When Ti4AuC2As (space group No. 187) (+4.5% uniaxial strain along [11-20]) is calculated with PET-OMat-S (machine-learned potential), the V/N is 14 Å³/atom.
We ran PBEsol on Ti3NbW2Ag2 intermetallic (space group No. 25) (at 3 GPa) and found that its V/N is 16 Å³/atom.
When Ti2TaSn (space group P42/mmc) (-1% biaxial strain in the (001) plane) is calculated with HSE06, the V/N is 18 Å³/atom.
We ran PBEsol on sodium hexafluoroiridate(IV) (space group No. 162) (at 10 GPa) and found that its V/N is 12 Å³/atom.
We ran PBEsol on Mn2IrCo2PdAl2 (space group No. 115) and found that its V/N is 13 Å³/atom.
As measured, unstrained ZnGeAs2 (I-42d) has a volume of 22.40 Å³/atom (diffraction). We ran PBEsol on chalcopyrite ZnGeAs2 (space group I-42d) (+1% biaxial strain in the (100) plane) and found that its V/N is 23 Å³/atom.
We ran rVV10 on C4H6N6S3 (space group C2/c) and found that its V/N is 12 Å³/atom.
We ran r²SCAN on VZnGa2 intermetallic (space group No. 119) (+2.4% uniaxial strain along [001]) and found that its V/N is 14 Å³/atom.
We ran PET-OMAD-S (machine-learned potential) on BaPt3Cu2 intermetallic (space group No. 191) (-2.4% uniaxial strain along [0001]) and found that its V/N is 18 Å³/atom.
We ran PET-OMat-S (machine-learned potential) on ScAgSe2 (scandium silver selenide) (space group No. 164) (+1.5% biaxial strain in the (10-10) plane) and found that its V/N is 22 Å³/atom.
When Nb3Mo13 intermetallic (space group No. 38) (at 5 GPa) is calculated with PET-OMAD-S (machine-learned potential), the V/N is 15 Å³/atom.
We ran PBEsol on Pt5Cu (space group P-62m) and found that its V/N is 15 Å³/atom.
When unstrained SeO2 (P42/mbc) is measured, the volume is 14.65 Å³/atom (173 K, diffraction). When selenium dioxide (space group No. 26) (-1% biaxial strain in the (010) plane) is calculated with r²SCAN+D3(BJ), the V/N is 14 Å³/atom.
Experimentally, Pt (Fm-3m) has a volume of 15.08 Å³/atom (diffraction). We ran PBEsol on platinum (space group No. 166) and found that its V/N is 15 Å³/atom.
We ran r²SCAN on BaSrIrMg intermetallic (space group No. 160) (-2.4% biaxial strain in the (0001) plane) and found that its V/N is 36 Å³/atom.
We ran HSE06 on Sr2MgTe3 (strontium magnesium telluride) (space group No. 164) (P-3m1 order with 33% unlike pairs) and found that its V/N is 33 Å³/atom.
We ran MACE-MPA-0 (machine-learned potential) on InB3P4 (space group P-4m2) and found that its V/N is 14 Å³/atom.
We ran PBEsol on CrRu2MgZn intermetallic (space group No. 59) and found that its V/N is 14 Å³/atom.
We ran r²SCAN on V2NiAl2B2 (vanadium nickel aluminum boride) (space group No. 65) and found that its V/N is 11 Å³/atom.
When Rh4NiAl5 intermetallic (space group No. 123) is calculated with r²SCAN+rVV10, the V/N is 13 Å³/atom.
We ran r²SCAN on Sn6Ge7Pb3 (space group No. 6) and found that its V/N is 31 Å³/atom.
When V6Cu3Ag (space group Amm2) (-1% biaxial strain in the (100) plane) is calculated with r²SCAN, the V/N is 13 Å³/atom.
Experimentally, C3H20N4O10 (Fmm2) at ambient pressure has a volume of 8.10 Å³/atom (diffraction). We ran HSE06+D3(BJ) on C3H20N4O10 (space group Fmm2) (at 1 GPa) and found that its V/N is 8 Å³/atom.
When CoCuSn6 intermetallic (space group No. 148) is calculated with LDA, the V/N is 22 Å³/atom.
We ran PBEsol on Pb2NiO3F (space group P4/nmm) (remark: doubtful) and found that its V/N is 14 Å³/atom.
We ran PET-OMAD-S (machine-learned potential) on Ni5GaP (nickel gallium phosphide) (space group No. 123) (-1% biaxial strain in the (100) plane) and found that its V/N is 11 Å³/atom.
We ran LDA on Ge4SeTe3 (space group Pm) (at 2 GPa) and found that its V/N is 24 Å³/atom.
In experiments on unstrained AgAlSe2 (I-42d), the volume is 23.83 Å³/atom (diffraction). When chalcopyrite AgAlSe2 (space group I-42d) (+0.5% uniaxial strain along [001]) is calculated with MACE-MPA-0 (machine-learned potential), the V/N is 25 Å³/atom.
In experiments on RhSn2 (I4/mcm), the volume is 19.37 Å³/atom (diffraction). When RhSn2 intermetallic (space group No. 64) is calculated with PBEsol, the V/N is 20 Å³/atom.
We ran r²SCAN on WCu3 intermetallic (space group No. 225) (-3.6% biaxial strain in the (001) plane) and found that its V/N is 13 Å³/atom.
We ran PET-MAD-S 1.6 (machine-learned potential) on WRu2Al8 (space group C2/m) and found that its V/N is 14 Å³/atom.
We ran PBEsol on Ce2AgAuSi2 (space group P3m1) (-3% uniaxial strain along [1-100]) and found that its V/N is 21 Å³/atom.